Computed values

| formula | symmetry | system | method | remark | cell volume per atom [A^3/atom] | experimental value |
|---|---|---|---|---|---|---|
| MgTe | P42/mnm | - | r²SCAN | - | 35.1 | MgTe (P63mc): volume = 32.42 Å³/atom (diffraction) |
| ordered Si0.5Ge0.5 | P63mc | - | Tersoff (force field) | - | 21.3 | - |
| Cd2Si2PSbAs2 | C2 | - | MS0 | - | 24.6 | - |
| cadmium oxide | P63/mmc | - | HSE06 | - | 15.5 | CdO (Fm-3m): volume = 12.94 Å³/atom (diffraction) |
| CuPdAu7 | P312 | - | PET-OMat-S (machine-learned potential) | - | 17.0 | - |
| stannite copper zinc germanium sulfide | - | - | SevenNet-0 (machine-learned potential) | - | 19.1 | - |
| ordered InP0.75As0.25 | Amm2 | - | optB86b-vdW | - | 26.7 | - |
| macedonite (PTO) | - | +4.5% biaxial strain in the (110) plane | MACE-MPA-0 (machine-learned potential) | doubtful: it relaxed to a cell whose proportions differ from the given one's by over 8% | 15.5 | unstrained PbTiO3 (P4mm): volume = 12.63 Å³/atom (diffraction) |
| SiGe8C | R3m | - | HISS | - | 20.0 | - |
| ZnMgTi2La4N2 | I4/mmm | - | MACE-MPA-0 (machine-learned potential) | - | 22.8 | - |
| Pb2CdS2Se | P-3m1 | at 3 GPa | PBEsol | - | 23.4 | - |
| beryllium selenide | P42/mnm | - | PET-MAD-S 1.6 (machine-learned potential) | - | 18.0 | - |
| Al3GaN3P | Amm2 | at 1.5 GPa | PET-OMat-S (machine-learned potential) | - | 12.9 | - |
| GaHf2 | I4/mcm | - | MACE-MPA-0 (machine-learned potential) | - | 19.6 | volume = 19.74 Å³/atom (diffraction) |
| In2Na2SeTe3 | C2 | - | PBEsol | - | 35.4 | - |
| Ge4Sn2S4TeSe | Cm | - | PET-OMAD-S (machine-learned potential) | - | 22.5 | - |
| BiTlMgCl6 | P312 | - | LDA | doubtful: it relaxed to a cell whose proportions differ from the given one's by over 8% | 28.3 | - |
| zircon-type LuPO4 | I41/amd | - | PBEsol | - | 11.5 | volume = 11.45 Å³/atom (diffraction) |
| Al2Ga3TlP6 | P3m1 | - | LDA | - | 20.8 | - |
| Mo2W3Ta2 | R-3m | - | LDA | - | 15.7 | - |
| ordered Ge0.25Si0.75 | P-4m2 | - | revTPSS | - | 20.4 | - |
| Sn4NiIr | P4/mmm | - | PET-OMat-S (machine-learned potential) | - | 21.4 | - |
| lead metatantalate | P4/mmm | +2.25% uniaxial strain along [001] | r²SCAN | - | 14.0 | - |
| SnSc2 | P63/mmc | - | r2SCAN-L | - | 22.4 | - |